Calculated properties

Formula; Symmetry; System; measured; Functional; Theoretical E_gap [eV]
antifluorite potassium sulfide; -; -; -; LDA; 2.10
lead bromide; P-3m1; ultrathin sheet, number of layers: 2; bulk PbBr2 (Pnma): band gap = 4.23 eV (from exciton spectrum); rev-vdW-DF2; 2.58
alpha-GeTe; R3m; (11-20) surface, 10.4 Å film; bulk GeTe (R3m): optical gap = 0.8 eV (crystalline, approximate absorption edge, probably Burstein-shifted above the true gap); PBEsol; 0.43
ordered GaTe0.5Se0.25S0.25; Cm; -; -; LDA; 0.47
ordered Si0.5Ge0.5; Ama2; -; Si0.5Ge0.5 (alloy, amorphous): optical gap = 1.43 eV (film, hydrogenated a-Si,Ge:H, about 50 at.% Ge, magnetron sputtered, Tauc plot); PBEsol; 0.35
ordered Cs0.5Rb0.5Cl0.5I0.5; Cmm2; -; -; HSE06+D4; 4.78
LaCuOS; P-6m2; (11-20) surface, 8.0 Å film; LaCuOS (1111): band gap = 3.1 eV (p-type); HSE06; 2.80
ordered Mg0.5Zn0.5O; R-3m; -; Mg0.5Zn0.5O (alloy): band gap = 4.5 eV (film, metastable solid solution); HSE06@PBE; 4.46
wurtzite ZnS; P63mc; (10-10) surface, 13.1 Å film; bulk ZnS (2H, P63mc): band gap = 3.91 eV (2 K, gap at Gamma); HSE06@PBE; 3.42
Lu1 Sb1 Zr1(100) slab; I4/mmm; t_film = 8.5 Å; -; r2SCAN; 0.00
C1 Nb2 O2 Se1(100) slab; P2_1; t_film = 5.4 Å; -; PBEsol; 0.99
platinum(001) slab; -; t_film = 9.8 Å; bulk Pt (Fm-3m): band gap = 0 eV (a metal, no gap); PBE; 0.00